Calculated properties

When monoclinic Ba2CuTeO6 [C2/m] is calculated with r2SCAN, corrected for spin-orbit coupling, the ΔH_f is -2.00 eV per atom.
We ran rev-vdW-DF2 on Mn7SiO12 [I41/acd] and found that its ΔH_f is -1.94 eV per atom. In experiments on Mn7SiO12 (I41/acd), the formation enthalpy is -4261 kJ/mol (braunite, powder, 298.15 K, phase equilibrium with third-law analysis).
When ThSi [Pnma] is calculated with r2SCAN+rVV10, the ΔH_f is -0.73 eV per atom. When it is measured, the formation enthalpy is -126 kJ/mol (298 K).
We ran r2SCAN, Reuss's bound at 300 K on hauerite (manganese disulfide) [Pa-3] and found that its bulk elastic modulus is 63 GPa. Experiment gives it a bulk modulus of 76 GPa (hauerite, static compression).
We ran RPBE on orthorhombic Rb2CuCl4 (rubidium tetrachlorocuprate) [Cmce] and found that its unit-cell parameter a is 16.054 Å, its lattice parameter b is 7.719 Å and its c lattice constant is 7.719 Å. In experiments on Rb2CuCl4 (Cmce), a = 15.534, b = 7.197, c = 7.187 Å (diffraction, on the paper's own axes).
When orthorhombic Re3B [Cmcm] is calculated with revPBE+D3, the unit-cell parameter a is 2.877 Å, the lattice parameter b is 9.314 Å and the c lattice constant is 7.260 Å. In the lab, it shows a = 2.89, b = 9.313, c = 7.258 Å (diffraction, on the paper's own axes).
When α-TeO2 [P41212] is calculated with r2SCAN+rVV10, the volume is 14.6 Å³ per atom. In the lab, TeO2 (P41212) shows a volume of 14.66 Å³/atom (diffraction).
We ran r2SCAN0 on scheelite-type barium tungstate and found that its volume is 16.6 Å³ per atom.
When alpha-zirconium tungstate is calculated with HSE06+D3 (remark: D3 may have made this false), the ΔH_f is -2.42 eV per atom.
We ran r2SCAN+D4 on L21 Ru2MnSi and found that its volume is 12.6 Å³ per atom.
When monoclinic LiV3O8 (lithium trivanadate) [P2_1/m] is calculated with HSEsol (remark: without LO-TO splitting), the highest phonon wavenumber at q = 0 (without LO–TO splitting) is 1122 cm^-1.
We ran optB86b-vdW on orthorhombic K2CuNbS4 [Fddd] and found that its computed smallest valence-to-conduction band separation at the same k-point is 2.17 eV.
We ran PBE0 on monoclinic SbTeI (antimony telluroiodide) [C2/m] and found that its computed band gap E_g is 1.92 eV. As measured, SbTeI (phase not stated) has an optical gap of 1.25 eV (along c, light polarised E parallel to c).
When α-pentatantalum trisilicide is calculated with r2SCAN0, the unit-cell parameter a is 6.496 Å and the c lattice constant is 11.842 Å. Measurements on Ta5Si3 (I4/mcm) find a = 6.503, c = 11.849 Å (tetragonal, second form).
We ran HSEsol on spinel germanium nitride and found that its computed band gap E_g is 3.45 eV.
We ran rev-vdW-DF2 on orthorhombic TiOCl (titanium(III) oxychloride) [Pmmn] and found that its ΔH_f is -2.50 eV per atom. Experimentally, TiOCl (Pmmn) has a formation enthalpy of -2.663 eV/atom (298 K).
We ran revPBE on C15 YFe2 [Fd-3m] and found that its Y spin moment is 0.38 Bohr magnetons and its Fe spin moment is 2.16 Bohr magnetons. When YFe2 (Fd-3m) is measured, the ordered moment is 1.77 μB (cubic, for Fe, from net magnetization and neutron Y moment).
When orthorhombic Cs2HgSn3S8 [P2_12_12_1] is calculated with PBE, the ΔH_f is -0.62 eV per atom.
We ran MACE-MPA-0 (a learned potential that was trained on PBE), at its own relaxed structure and not DFT's on CdI2-type magnesium iodide and found that its ΔH_f is -1.06 eV per atom. Experimentally, it has a formation enthalpy of -359.8 kJ/mol (298 K).
We ran vdW-DF2 on Heusler Ni2TiGa [Fm-3m] and found that its unit-cell parameter a is 6.029 Å. Measurements on it find a = 5.88 Å (diffraction).
When spinel FeV2O4 is calculated with PBE, the elastic stiffness coefficient c33 is 227 GPa, the elastic stiffness coefficient c44 is 51.1 GPa and the elastic stiffness coefficient c66 is 51.1 GPa.
When chalcopyrite AgGaS2 [I-42d] is calculated with vdW-DF-cx, the v_L is 4.39 km/s, the transverse acoustic velocity is 1.88 km/s and the Debye temp. is 226 K. When it is measured, the Debye temperature is 255 K (single crystal).
We ran HSE06 on C40 vanadium disilicide [P6_422] and found that its Debye temp. is 839 K. When it is measured, the Debye temperature is 665 K (calorimetric, low-temperature specific heat).
When cubic ErPt2 [Fd-3m] is calculated with revPBE+D3, the volume is 17.9 Å³ per atom. As measured, it has a volume of 18.11 Å³/atom (diffraction).
We ran r2SCAN on cubic Laves phase HfMo2 and found that its unit-cell parameter a is 7.551 Å. As measured, it has a = 7.545 Å (diffraction).
When β-Ga2Se3 [Cc] is calculated with r2SCAN, the volume is 25.2 Å³ per atom. Experimentally, it has a volume of 24.56 Å³/atom (diffraction).
When millerite (nickel(II) sulfide) is calculated with vdW-DF3-opt2, the unit-cell parameter a is 9.502 Å and the c lattice constant is 3.133 Å. In the lab, it shows a = 9.616, c = 3.152 Å (millerite).
We ran BLYP on BN [F-43m] (remark: without LO-TO splitting) and found that its highest phonon wavenumber at q = 0 (without LO–TO splitting) is 1000 cm^-1. Experimentally, it has a highest zone-centre phonon of 1056 cm⁻¹ (zinc blende (cubic), Raman scattering).
We ran BEEF-vdW on monoclinic Pb2Nb2O3(SeO3)4 [C2/c] and found that its ΔH_f is -1.47 eV per atom.
When eulytine (bismuth orthosilicate) is calculated with BLYP, the ΔH_f is -2.05 eV per atom.
We ran revPBE on C15 TaV2 [Fd-3m] and found that its aggregate shear modulus is 33.2 GPa, its effective isotropic Young modulus Y is 94.3 GPa, its isotropic Poisson's ratio is 0.417, its elastic stiffness coefficient c11 is 247 GPa, its elastic stiffness coefficient c12 is 162 GPa and its elastic stiffness coefficient c13 is 162 GPa. In the lab, TaV2 (Fd-3m) shows a shear modulus of 47.8 GPa (10 K, resonant ultrasound spectroscopy) and a Poisson's ratio of 0.375 (300 K, resonant ultrasound spectroscopy). In the lab, TaV2 (alloy, Im-3m) shows a Young's modulus of 143.8 GPa (295 K, resonant ultrasound spectroscopy).
When celestine (strontium sulfate) is calculated with r2SCANh (remark: of the electrons alone, at long wavelengths), the real part of the refractive index is 1.62 and the refractive index anisotropy (Δn) is 0.0108. When SrSO4 (Pnma) is measured, the refractive index is 1.622 (celestine) and the size of the birefringence is 0.009 (celestine, at 589 nm, gamma minus alpha).